Computed values

BEEF-vdW gives orthorhombic Cu1 Ta1 V1 [Cmmm, #65] a density of states within about 0.4 eV of the Fermi level of 0.913 states/eV per atom and an energy of mixing from V2Cu and Ta2Cu in the Fmmm structure of 15.06 meV/atom. HSE06 predicts that a substitutional Br impurity (site 2 of 2) in 4H-germanium [P6_3/mmc, #194] (sublattice concentration 1/32) has a calculated gap between filled and empty levels of 0.000 eV. LDA predicts that trigonal O1 Zr2 [P-3m1, #164] has a density of states within about 0.2 eV of the Fermi level of 0.341 states/eV per atom and a mean Fermi velocity of 4.612 10⁵ m/s. r2SCAN predicts that the (001) surface of TlO4Br [Pnma] (7.6 Å film) has an electron affinity of 4.1 eV. r2SCAN gives rhombohedral Cd1 Ni6 O14 Zn1 [R3, #146] an energy of mixing from Ni3ZnO7 and Ni3CdO7 in the R-3 structure of 15.33 meV/atom. rev-vdW-DF2 gives a sheet of Hf3Zr2S5Se5 [Cm] (1 layer) a hole mass (harmonic mean over directions) of 0.197 m_e. LAK gives Mg15Sb [P-6m2] a density of states within about 0.4 eV of the Fermi level of 0.362 states/eV per atom. HSEsol predicts that the (010) facet of orthorhombic ordered PbS0.4Se0.6 [Immm, #71] (film 12.1 angstroms in thickness) (remark: doubtful: it includes the strain energy of another functional's geometry) has a surface energy of 0.2 J/m2. r2SCAN gives a neutral Br monovacancy in hexagonal Br3 Co1 Fr1 [P6_3/mmc, #194] (30-atom simulation cell) a net spin moment of the cell of 17 μB and a largest spin moment on one atom of 2.509 μB. WC predicts that monoclinic Ag8 Cu1 [C2/m, #12] has a volume of 16 Å³/atom. HSE06 gives In3Se4 [C2/m] (remark: doubtful: it includes the strain energy of another functional's geometry) an energy of formation of -0.5 eV/atom. MS-B86bl gives Sb substituting for W in D019 WIr3 [P63/mmc] (16.7% Sb) a density of states within about 0.4 eV of the Fermi level of 0.516 states/eV per atom. r2SCAN predicts that an Ir atom occupying a Co lattice site (next to 6 Co, 3 Cu and 3 Ni) in rhombohedral Co4 Cu2 Ni1 [R3m, #160] (25% Ir-doped) has a lattice constant a of 2.557 Å, a lattice constant c of 43.48 Å, a mean distance from the doped site to its 12 nearest neighbours of 2.593 Å and a change in volume per atom of 7.062 %. r2SCAN gives monoclinic Al5 Cu1 Ni1 Ru3 [Pm, #6] a density of 7.204 g/cm³, a mean distance to the nearest neighbour of 2.526 Å, a lattice constant a of 6.484 Å, a lattice constant b of 3.038 Å, a lattice constant c of 6.558 Å and a β of the conventional cell of 91.04 °. r2SCAN gives orthorhombic Al4 Pd3 Pt9 [Amm2, #38] (remark: doubtful: it includes the strain energy of another functional's geometry) an energy of mixing from Pt3Al and Pd3Al in the P4/mbm structure of -6.821 meV/atom. PBEsol predicts that the (100) facet of monoclinic Al3 Ga2 In1 P6 [C2, #5] (film 5.9 angstroms in thickness) has an electron affinity of 5.1 eV. HSE06 predicts that a neutral Sb monovacancy (site 3 of 4) in triclinic Pd4 Sb4 Zr3 [P1, #1] (pure-element reservoirs, 33-atom supercell) (remark: doubtful: it includes the strain energy of another functional's geometry) has a defect formation energy of 3.4 eV. optB86b-vdW predicts that a neutral Si monovacancy (site 3 of 6) in orthorhombic ordered Sn0.125Ge0.125Si0.75 [Pmm2, #25] (pure-element reservoirs, 32-atom supercell) (remark: doubtful: it includes the strain energy of another functional's geometry) has a defect formation energy of 1.5 eV. PBEsol gives a Sn atom occupying a Bi lattice site in rhombohedral Al2 Bi1 La1 O6 [R3, #146] (sublattice concentration 1/4) a calculated widest gap near the Fermi level of 1.551 eV and a calculated gap between filled and empty levels of 0.161 eV. rVV10 gives monoclinic lanthanum diselenide [C2/m, #12] a calculated widest gap near the Fermi level of 1.263 eV and a calculated gap between filled and empty levels of 1.263 eV. Experimentally, LaSe2 (P21/c) has a band gap of 1.06 eV (film, optical transmission). PET-OMAD-S (machine-learned potential) predicts that tetragonal Ir1 Ta1 Ti2 [P4/mmm, #123] has an elastic constant C11 of 201.7 GPa, an elastic constant C12 of 204.4 GPa, an elastic constant C13 of 126.1 GPa, an elastic constant C33 of 253.8 GPa and an elastic constant C44 of 87.92 GPa. PBEsol predicts that a neutral Pt monovacancy in hexagonal Ga3 Pt1 Zr2 [P6_3/mmc, #194] (pure-element reservoirs, 36-atom supercell) has a defect formation energy of 3.0 eV. r2SCAN gives Ni2SiO4 [Fd-3m] a bulk modulus of 228 GPa. Measurements on it find a bulk modulus of 227 GPa (spinel, K' fixed at 4). vdW-DF2 gives the (10-10) facet of hexagonal Au1 Ga3 Ge2 La3 [P-62m, #189] (film 18.9 angstroms in thickness) a work function of 2.3 eV.